Calculated properties

| formula | space group | case | method | result | expt. |
|---|---|---|---|---|---|
| cubic Cs2LiIrCl6 | Fm-3m, #225 | - | HSE12s | calculated smallest direct gap 3.322 eV; hole mass (harmonic mean over directions) 2.626 m_e; shear modulus (Hill average) 8.81 GPa; Young's modulus (Hill average) 23.42 GPa; Poisson's ratio (Hill average) 0.329; longitudinal speed of sound in a polycrystal 2.831 km/s | - |
| rhombohedral Sc3GaAlN5 | R3m, #160 | - | DFT-PBEsol | calculated smallest direct gap 2.602 eV | - |
| trigonal Ga2AlP2As | P3m1, #156 | under biaxial strain of +1.2% in the (0001) plane | DSH | calculated smallest direct gap 2.276 eV | - |
| In3AlPAs3 | R3m | +1.5% uniaxial strain along [1-100] | DFT-PBEsol | calculated smallest direct gap 0.169 eV | - |
| Mg5AsP7 | Cm | - | DFT-PBEsol | calculated smallest direct gap 0.485 eV | - |
| LaAlO3 | R-3 | - | DFT-PBEsol | calculated smallest direct gap 4.162 eV | LaAlO3 (perovskite, R-3c): band gap = 5.6 eV |
| B2NP | R3m | +1.5% biaxial strain in the (10-10) plane | hybrid DFT (HSE06) | calculated smallest direct gap 2.085 eV; energy relative to the unstrained cell 6.954 meV/atom; mean in-plane stress, positive in tension 8.569 GPa | - |
| B1 BaO | - | under biaxial strain of +0.5% in the (001) plane | DFT-PBEsol | calculated smallest direct gap 1.853 eV | unstrained BaO (NaCl type, Fm-3m): smallest direct gap = 3.98 eV (single crystal, 2 K, direct gap at X point) |
| orthorhombic BaMoO4 | Cmcm, #63 | - | MN12-SX | calculated smallest direct gap 5.713 eV | BaMoO4 (scheelite, I41/a): optical gap = 4.47 eV (powder, ball-milled 30 min at 850 rpm, crystallite size 27 nm, UV-Vis absorption) |
| hexagonal La2TeSeH2 | P-6m2, #187 | at the lattice parameters of Lu2TeSeH2 | HISS | calculated smallest direct gap 2.552 eV | - |
| trigonal Cs2AgRhCl6 | P-3m1, #164 | - | hybrid DFT (HSE06) | calculated smallest direct gap 2.983 eV; hole mass (harmonic mean over directions) 2.749 m_e | - |
| orthorhombic Mg3ZnO4 | Pmmm, #47 | under 12 GPa pressure | WC | calculated smallest direct gap 3.982 eV | - |
| t-LaNbO4 | - | -3% [001] uniaxial strain | HISS+SOC | calculated smallest direct gap 6.586 eV | LaNbO4 (C2/c): optical gap = 4.35 eV (from a fit that allows for excitons, at an unstated temperature, by diffuse reflectance, on a powder) |
| rhombohedral SrClBr | R-3m, #166 | under biaxial strain of +0.5% in the (11-20) plane | hybrid DFT (HSE06) | calculated smallest direct gap 6.178 eV | - |
| alpha-Bi2Se3 | - | +2.4% [11-20] uniaxial strain | HSE06+D3(BJ) | calculated smallest direct gap 0.510 eV; energy relative to the unstrained cell 3.274 meV/atom; uniaxial stress, positive in tension 1.593 GPa | unstrained Bi2Se3 (R-3m): band gap = 0.3 eV (298 K) |
| hexagonal CsPbCO3F | P-6m2, #187 | - | LMBJ | calculated smallest direct gap 5.478 eV | - |